Within WC, Zr2BC (R-3m) is found to have a calculated band gap of 0.00 eV.
Within HSE06@PBE, the Te<sub>5</sub>Se(100) surface (C2) (thickness t = 5.8 Å) is found to have a calculated band gap of 0.42 eV.
SnSiO<sub>4</sub> (Cmmm) was studied in DFT-PBEsol, where its calculated band gap equals 2.07 eV.
the Cu<sub>2</sub>Al<sub>3</sub>(0001) surface (P-3m1) (thickness t = 10.0 Å) was studied in DFT (LDA), where its calculated band gap equals 0.00 eV.
A (100) film of TaTiSi<sub>2</sub> (thickness: approx. 7 Å, indexing: ordered cell, substitution: Nb for outermost Ti) was studied in SCAN, where its calculated band gap equals 0.00 eV.
As measured, bulk TiO2 (phase not stated) has a band gap of 3.0 eV (298 K). Within hybrid DFT (HSE06), the (10-11) surface of TiO2 (P3121) (3.9 Å film) is found to have a calculated band gap of 4.28 eV.
Experimentally, bulk Cs2O (R-3m) has a band gap of 2.0 eV. The (11-20) surface of Cs2O (R-3m) (10.7 Å film) was studied in PBE0@PBE, where its calculated band gap equals 2.51 eV.
Within DFT (LDA), the CdZn<sub>2</sub>S<sub>2</sub>Se(100) surface (I-4m2) (thickness t = 5.9 Å) is found to have a calculated band gap of 1.73 eV.
Within PBE+D3(BJ), a sheet of GaTeCl (Pnnm) (1L nanosheet) is found to have a calculated band gap of 2.30 eV.
A sheet of SnGeSSe<sub>3</sub> (Pm) (1L nanosheet) was studied in r2SCAN+D3(BJ), where its calculated band gap equals 0.53 eV.
Within hybrid DFT (HSE06), TiGeO<sub>4</sub> (Cmmm) is found to have a calculated band gap of 2.82 eV.
Na<sub>3</sub>AsS<sub>4</sub> (sodium thioarsenate) (P-42<sub>1</sub>c) was studied in HSE06@PBE, where its calculated band gap equals 2.54 eV.
Within hybrid DFT (HSE06), the CdZnO<sub>2</sub>(010) surface (Cm) (thickness t = 8.5 Å) is found to have a calculated band gap of 2.15 eV.
Experiment gives bulk Bi (R-3m) a smallest direct gap of 0.01 eV (0 K, L-point gap of a semimetal, indirect band overlap). Within optB86b-vdW, the rhombohedral bismuth(10-11) surface (thickness t = 11.3 Å) is found to have a calculated band gap of 0.00 eV.
Experiment gives bulk Cu2Sb (P4/nmm) a band gap of 0 eV (a metal, no gap). A (100) slab of cuprostibite (dicopper antimonide) (thickness t = 8.1 Å) was studied in DFT-PBEsol, where its calculated band gap equals 0.00 eV.
the Pb3SSeTe(100) surface (I4mm) (thickness t = 6.5 Å) was studied in DFT-PBEsol, where its calculated band gap equals 0.44 eV.
Within DFT-PBEsol, Ga<sub>4</sub>AlP<sub>4</sub>Sb (Cm) is found to have a calculated band gap of 0.64 eV.
Within DFT (LDA), the Ni<sub>2</sub>Al<sub>5</sub>(100) surface (C2/m) (thickness t = 13.3 Å) is found to have a calculated band gap of 0.00 eV.
When CdTeMoO6 (P-421m) is measured, the band gap is 3.59 eV (tetragonal). Within HSE06@PBE, CdTeMoO6 (P-421m) is found to have a calculated band gap of 4.64 eV.
Within DFT (LDA), a (110) film of Cu (about 9 Å thick) is found to have a calculated band gap of 0.00 eV.
In<sub>3</sub>GaAl<sub>4</sub>P<sub>6</sub>As<sub>2</sub> (Cm) was studied in hybrid DFT (HSE06), where its calculated band gap equals 1.85 eV.
Experimentally, Ga3P2Sb (alloy, F-43m) has a band gap of 1.65 eV (film). the Ga<sub>3</sub>P<sub>2</sub>Sb(11-20) surface (P3m1) (thickness t = 4.0 Å) was studied in hybrid DFT (HSE06), where its calculated band gap equals 2.32 eV.
When bulk CuCl (sphalerite, F-43m) is measured, the band gap is 3.4 eV (4.2 K, direct). the zinc-blende cuprous chloride(110) surface (F-43m) (thickness t = 17.3 Å) was studied in HSEsol (remark: doubtful: the cells may differ in a second way, such as a distortion that only some of them made, so their differences needn't come from the stated change), where its calculated band gap equals 3.01 eV.
Within BLYP, Mo8MnCoPt2Ni4 (I4/mmm) is found to have a calculated band gap of 0.00 eV.
Within HSE06+D3(BJ), a sheet of GaSe (gallium(II) selenide) is found to have a calculated band gap of 2.62 eV.
Within DFT-PBE, a (101) film of Hf<sub>2</sub>Ge (thickness ≈ 8 Å, Al substituted for the outermost Hf) is found to have a calculated band gap of 0.00 eV.
In experiments on KCl (Fm-3m), the band gap is 8.5 eV. KCl (potassium chloride) was studied in GW (G₀W₀@PBE), where its calculated band gap equals 8.07 eV.
MgSn<sub>3</sub>Ge<sub>2</sub>Si<sub>2</sub>N<sub>8</sub> (P1) was studied in PBE0@PBE, where its calculated band gap equals 2.29 eV.
A (001) film of SiO<sub>2</sub> (silicon dioxide) (thickness ≈ 7 Å, S substituted for the outermost O) was studied in HSE06@PBE, where its calculated band gap equals 4.14 eV.
The (110) surface of Cs2SiF6 (Fm-3m) (6.3 Å film) was studied in vdW-DF2, where its calculated band gap equals 6.72 eV.
Ga<sub>3</sub>Al<sub>4</sub>PAs<sub>6</sub> (Cm) was studied in DFT (LDA), where its calculated band gap equals 0.96 eV.
Experimentally, WP2 (Cmc21) has a band gap of 0 eV (a metal, no gap). Within DFT (LDA), WP<sub>2</sub> (tungsten diphosphide) (C2/m) is found to have a calculated band gap of 0.00 eV.